Simulation summary

Calculations on CdZrO3 (space group Pnma) with hybrid DFT (HSE06) yield a volume of 12.6 Å³/atom. Calculations on LiF₂H (space group No. 166) with SevenNet-0 (machine-learned potential) yield a volume of 8.9 Å³/atom. Calculations on Ti2FeIr2PdZnGa (space group I212121) with SevenNet-l3i5 (machine-learned potential) (remark: doubtful: it relaxed to a cell whose proportions differ from the given one's by over 8%) yield a volume of 14.2 Å³/atom. With DFT-PBEsol, we obtain for Ag₂ZnSiSSe₃ (space group No. 8) (Cm-ordered, unlike-pair fraction 67%) a volume of 22.6 Å³/atom. With DFT-PBEsol, we obtain for MnCr₂GeSe₆ (space group No. 146) a volume of 19.9 Å³/atom. Calculations on GaB₂NAs₂ (space group No. 156) with SOGGA yield a volume of 12.9 Å³/atom. With PET-MAD-S 1.6 (machine-learned potential), we obtain for Cs₂PoI₆ (space group No. 225) a volume of 47.4 Å³/atom. Experimentally, it has a volume of 45.52 Å³/atom (diffraction). Calculations on Sn5S2Se2Te (space group R3m) with DFT (r2SCAN) yield a volume of 27.6 Å³/atom. With DFT-PBEsol, we obtain for intermetallic Ni₄Ru₃Al (space group No. 47) ((001)-plane biaxial strain: -1.5%) a volume of 11.7 Å³/atom. Calculations on intermetallic TaRhCoPt (space group No. 47) (uniaxial strain ε = +0.5% along [001]) with DFT (r2SCAN) yield a volume of 14.2 Å³/atom. Calculations on Mn₂STe (space group No. 122) with MACE-MPA-0 (machine-learned potential) (remark: not the ground state) yield a volume of 27.4 Å³/atom. Calculations on intermetallic HfZn₃AlGa₂ (space group No. 12) (C2/m-ordered, unlike-pair fraction 33%) with DFT-PBEsol yield a volume of 17.5 Å³/atom. With DFT (r2SCAN), we obtain for NbCrTi₄Si₂C₈ (space group No. 6) a volume of 12.3 Å³/atom. With PBEsol+SOC, we obtain for intermetallic UCoGa₅ (space group No. 123) (uniaxial strain ε = +2% along [001]) a volume of 16.6 Å³/atom. Experiment gives unstrained UCoGa5 (P4/mmm) a volume of 17.21 Å³/atom (diffraction). Calculations on Ni₃Te₂ (nickel telluride) (space group No. 63) with DFT-PBEsol yield a volume of 15.9 Å³/atom. As measured, Ni3Te2 (P21/m) has a volume of 17.41 Å³/atom (diffraction). With DFT-PBEsol, we obtain for AlAsO4 (space group C2221) a volume of 15.5 Å³/atom. As measured, AlAsO4 (P3121) has a volume of 13.63 Å³/atom (293 K, diffraction). With DFT-PBEsol, we obtain for BeZn₂Se₂Te (space group No. 156) ((10-10)-plane biaxial strain: +1.5%) a volume of 22.7 Å³/atom. Calculations on Sb₄Se₃ (space group No. 166) ((0001)-plane biaxial strain: +1.5%) with r²SCAN+D3(BJ) yield a volume of 28.5 Å³/atom. Calculations on ZrHg₂Sb (zirconium mercury antimonide) (space group No. 119) ((001)-plane biaxial strain: -1.6%) with DFT-PBEsol yield a volume of 21.3 Å³/atom. With optPBE-vdW, we obtain for In7N2PAs4 (space group Imm2) (at 4.5 GPa) a volume of 23.4 Å³/atom. With PET-MAD-S 1.6 (machine-learned potential), we obtain for intermetallic Au₈Ag₃ (space group No. 12) a volume of 17.7 Å³/atom. With DFT (r2SCAN), we obtain for Cs₂MgGe (cesium magnesium germanide) (space group No. 63) a volume of 42.8 Å³/atom. Calculations on intermetallic RuAl₂ (space group No. 139) ((100)-plane biaxial strain: +0.75%) with DFT (r2SCAN) yield a volume of 13.8 Å³/atom. With PET-MAD-S 1.6 (machine-learned potential), we obtain for W₂MoSiC₄ (space group No. 156) (P3m1-ordered, unlike-pair fraction 20%) a volume of 12.0 Å³/atom. With PBEsol+D3(BJ), we obtain for Ga₈Se₅S₃ (space group No. 156) ((0001)-plane biaxial strain: +2%) a volume of 22.8 Å³/atom. With PET-OMAD-S (machine-learned potential), we obtain for aluminum (space group No. 166) a volume of 16.3 Å³/atom. Measurements on Al (Fm-3m) find a volume of 16.60 Å³/atom (diffraction). Calculations on C₁₁H₇AuIN (space group No. 2) with rVV10 yield a volume of 12.7 Å³/atom. When it is measured, the volume is 13.35 Å³/atom (296 K, diffraction). With DFT-PBEsol, we obtain for intermetallic TaCo₂ (space group No. 227) a volume of 12.2 Å³/atom. When it is measured, the volume is 12.59 Å³/atom (diffraction). Calculations on MgHfN₂ (magnesium hafnium nitride) (space group No. 156) with PET-OMAD-S+D3(BJ) (machine-learned potential) yield a volume of 12.0 Å³/atom. With SevenNet-l3i5 (machine-learned potential), we obtain for intermetallic Zr₆TiV₃Ag₂ (space group No. 25) a volume of 19.2 Å³/atom. With DFT (r2SCAN), we obtain for Mg₂RhCuO₆ (magnesium rhodium copper oxide) (space group No. 146) a volume of 9.9 Å³/atom. Calculations on C₇H₈N₄Te (space group No. 4) with HSE06+D3(BJ) yield a volume of 11.0 Å³/atom.